{"compound": "Co2B", "space_group": "I4/mcm", "method": "r²SCAN, at 300 K with vibrations", "phonon-corrected volume V at 300 K from the r2SCAN meta-GGA [A^3/atom]": 8.70, "measured": "volume 8.85 Å³/atom (diffraction)"}
{"compound": "orthorhombic TiAsTe", "space_group": "Immm", "method": "r²SCAN+rVV10, at 300 K with vibrations", "phonon-corrected volume V at 300 K from the r2SCAN meta-GGA [A^3/atom]": 20.30, "measured": "volume 20.00 Å³/atom (153 K, diffraction)"}
{"compound": "trigonal SrMg2Bi2 intermetallic", "space_group": "P-3m1", "method": "r²SCAN+rVV10, at 300 K with vibrations", "phonon-corrected volume V at 300 K from the r2SCAN meta-GGA [A^3/atom]": 32.08}
{"compound": "hexagonal Sc2GeN", "space_group": "P6_3/mmc", "method": "r²SCAN+rVV10, at 300 K with vibrations", "phonon-corrected volume V at 300 K from the r2SCAN meta-GGA [A^3/atom]": 15.39}
{"compound": "orthorhombic BeSiN2", "space_group": "Pna21", "method": "r²SCAN, at 300 K with vibrations", "phonon-corrected volume V at 300 K from the r2SCAN meta-GGA [A^3/atom]": 8.43, "measured": "volume 8.36 Å³/atom (diffraction)"}
{"compound": "calcium ferrite-type CaAl2O4", "space_group": "Pnma", "method": "r²SCAN, at 300 K with vibrations", "phonon-corrected volume V at 300 K from the r2SCAN meta-GGA [A^3/atom]": 9.53, "measured": "CaAl2O4 (P21/c): volume 12.76 Å³/atom (diffraction)"}
{"compound": "rock-salt yttrium antimonide", "space_group": "Fm-3m", "method": "r²SCAN, at 300 K with vibrations", "phonon-corrected volume V at 300 K from the r2SCAN meta-GGA [A^3/atom]": 30.22, "measured": "volume 29.28 Å³/atom (diffraction)"}
{"compound": "B6As", "space_group": "R-3m", "method": "r²SCAN, at 300 K with vibrations", "phonon-corrected volume V at 300 K from the r2SCAN meta-GGA [A^3/atom]": 9.33}
{"compound": "orthorhombic CdAsP", "space_group": "I2_12_12_1", "method": "r²SCAN, at 300 K with vibrations", "phonon-corrected volume V at 300 K from the r2SCAN meta-GGA [A^3/atom]": 24.08}
{"compound": "tetragonal zinc orthotitanate", "space_group": "P4_322", "method": "r²SCAN, at 300 K with vibrations", "phonon-corrected volume V at 300 K from the r2SCAN meta-GGA [A^3/atom]": 10.90, "measured": "volume 10.81 Å³/atom (diffraction)"}
{"compound": "tetragonal GdGaSn2 intermetallic", "space_group": "P4/mmm", "method": "r²SCAN, at 300 K with vibrations", "phonon-corrected volume V at 300 K from the r2SCAN meta-GGA [A^3/atom]": 24.33}
{"compound": "rhombohedral lithium yttrium sulfide LiYS2", "space_group": "R-3m", "method": "r²SCAN+rVV10, at 300 K with vibrations", "phonon-corrected volume V at 300 K from the r2SCAN meta-GGA [A^3/atom]": 20.59}
{"compound": "tetragonal silver zinc aluminum sulfide AgZn2AlS4", "space_group": "I-42m", "method": "r²SCAN, at 300 K with vibrations", "phonon-corrected volume V at 300 K from the r2SCAN meta-GGA [A^3/atom]": 20.55}
{"compound": "tetragonal Ga2GeTe", "space_group": "I-42d", "method": "r²SCAN+rVV10, at 300 K with vibrations", "phonon-corrected volume V at 300 K from the r2SCAN meta-GGA [A^3/atom]": 26.36}
{"compound": "monoclinic vanadium diphosphide", "space_group": "C2/m", "method": "r²SCAN, at 300 K with vibrations", "phonon-corrected volume V at 300 K from the r2SCAN meta-GGA [A^3/atom]": 13.75}